Computed values

compound & symmetry & case & expt. & functional & remark & result \\
\hline
CdMgO$_{5}$Zn$_{3}$ & R3m & - & - & MACE-MPA-0+D3(BJ) (machine-learned potential) & - & formation energy from the elements -1.71 eV atom⁻¹ \\
TaMoPt4Si6 & Pm & - & - & MACE-MPA-0 (machine-learned potential) & - & minimum optical phonon frequency ω$_{min}$ at the Γ point (imaginary modes negative) 43.58 cm^-1 \\
PbZnO2 & P4/nmm & - & - & LAK & doubtful: it includes the strain energy of another functional's geometry & formation energy from the elements -1.39 eV atom⁻¹ \\
C$_{4}$Fe$_{3}$Ru & R3 & - & - & PET-OMAD-S (machine-learned potential) & - & volume 8.5 Å3/atom \\
Pt3PdSi4 & Pm & +2.25% biaxial strain in the (010) plane & - & GGA-PBE & - & density of states within about 0.2 eV of the Fermi energy 0.251 states/eV per atom; strain energy 8.868 meV atom⁻¹; mean in-plane stress (negative in compression) 3.953 GPa \\
Al$_{3}$As$_{4}$In & R3m & - & - & optB88-vdW & - & directionally averaged hole effective mass (harmonic mean) 0.182 m0 \\
Na4PNF2 & P3m1 & at 6 GPa & - & LDA & - & volume 13.2 Å3/atom \\
CdHgS2 & P3m1 & P3m1 order with 17% unlike pairs & - & HSE06 & - & computed electronic band gap 1.08 eV \\
CaLaCo3O7 & P21 & - & - & PBE+U & - & magnetic moment per atom 0.33 μB/atom \\
ZrI4 & P-43m & -2% biaxial strain in the (001) plane & - & mBJ & - & computed minimum direct energy gap 2.853 eV \\
boron nitride (BN) & P$\bar{6}$m2 & -0.8% equibiaxial strain in (0001) & unstrained BN (P-6m2): optical gap = 6.04 eV (deep-UV cryogenic micro-photoluminescence of the exciton) & r2SCAN+rVV10 & - & computed electronic band gap 4.92 eV \\
Mo & Im-3m & at 12 GPa & Mo (Im-3m) at ambient pressure: volume = 15.59 Å³/atom (diffraction) & spline MEAM (force field) & - & volume 15.2 Å3/atom \\